Simulation summary

compound & space group & case & experimental value & functional & relative coherence contribution to the lattice thermal conductivity at room temperature (BTE, machine-learned potential) [%] & four-phonon scattering rate normalized to the total rate for heat-carrying phonons at room temperature (BTE with MLP force constants) [%] & Λ at κ$_{cum}$/κ$_{L}$ = 0.5 (MLP-based phonon BTE, 300 K) [nm] & κ$_{lat}$ (a axis, 300 K, MLIP-BTE) [W m⁻¹ K⁻¹] & κ$_{L}$ along b at room temperature (BTE, MLIP) [W m⁻¹ K⁻¹] & κ$_{L}$ along c at room temperature (MLIP-BTE) [W m⁻¹ K⁻¹] \\
\hline
MgPtO3 & R-3 & temperature: 300 & - & Boltzmann equation in PET-MAD, on a structure that the potential relaxed and DFT didn't & 1.25 & 5.2 & 62.9 & 21.63 & 21.63 & 12.46 \\
rhombohedral CuAlO$_{2}$ & R$\bar{3}$m & temperature: 300 & thermal conductivity 3.5 W/(m K) (delafossite, 298 K, bulk material) & Boltzmann equation in PET-MAD, on a structure that the potential relaxed and DFT didn't & 0.31 & 10.3 & 71.9 & 51.37 & 51.37 & 70.92 \\
rhombohedral BaFe$_{3}$NiAs$_{12}$ & R$\bar{3}$ & temperature: 300, grain: 50 & - & Boltzmann equation in PET-MAD, on a structure that the potential relaxed and DFT didn't & 2.25 & 3.2 & 99.3 & 10.61 & 10.61 & 11.31 \\
cubic SiC & F$\bar{4}$3m & temperature: 300, grain: 20 & thermal conductivity 4.9 W/(cm K) (β), thermal conductivity 490 W/(m K) (β (3C), single crystal, 300 K) & Boltzmann equation in PET-MAD, on a structure that the potential relaxed and DFT didn't & 1.00 & 2.0 & 666.7 & 485.16 & 485.16 & 485.16 \\
rhombohedral Mg$_{2}$FeWO$_{6}$ & R3 & temperature: 300 & - & Boltzmann equation in PET-OMat, on a structure that the potential relaxed and DFT didn't & 7.40 & 5.2 & 32.5 & 4.46 & 4.46 & 4.68 \\
LaTiSbO6 & P-6c2 & temperature: 300 & - & Boltzmann equation in PET-MAD, on a structure that the potential relaxed and DFT didn't & 4.56 & 4.3 & 31.1 & 6.15 & 6.15 & 6.84 \\
rhombohedral ScTi$_{4}$Ni$_{4}$CuSi$_{5}$ & R3m & temperature: 300 & - & Boltzmann equation in PET-MAD, on a structure that the potential relaxed and DFT didn't & 1.62 & 3.2 & 64.1 & 20.42 & 20.42 & 12.29 \\
rhombohedral Ca$_{2}$Lu$_{3}$In$_{3}$Se$_{8}$ & R$\bar{3}$m & temperature: 300 & - & Boltzmann equation in PET-MAD, on a structure that the potential relaxed and DFT didn't & 17.05 & 16.3 & 17.5 & 1.37 & 1.37 & 1.26 \\
orthorhombic Hf$_{2}$NiCuAlSn & Pmm2 & temperature: 300 & - & Boltzmann equation in PET-MAD, on a structure that the potential relaxed and DFT didn't & 0.59 & 4.8 & 96.8 & 9.94 & 9.75 & 8.58 \\
tetragonal MgGeTeO$_{6}$ & P4$_{2}$nm & temperature: 300 & - & Boltzmann equation in PET-MAD, on a structure that the potential relaxed and DFT didn't & 1.32 & 2.6 & 89.9 & 22.23 & 22.23 & 27.66 \\
TlHf2P3O12 & R-3c & temperature: 300 & - & Boltzmann equation in PET-MAD, on a structure that the potential relaxed and DFT didn't & 51.11 & 24.3 & 1.6 & 0.96 & 0.96 & 1.02 \\
rhombohedral LaAlO$_{3}$ & R$\bar{3}$c & temperature: 300 & thermal conductivity 11.5 W/(m K) (295 K, dc heated bar), thermal conductivity 9 W/(m K) (295 K) & Boltzmann equation in PET-MAD, on a structure that the potential relaxed and DFT didn't & 7.00 & 7.0 & 5.4 & 11.65 & 11.65 & 13.12 \\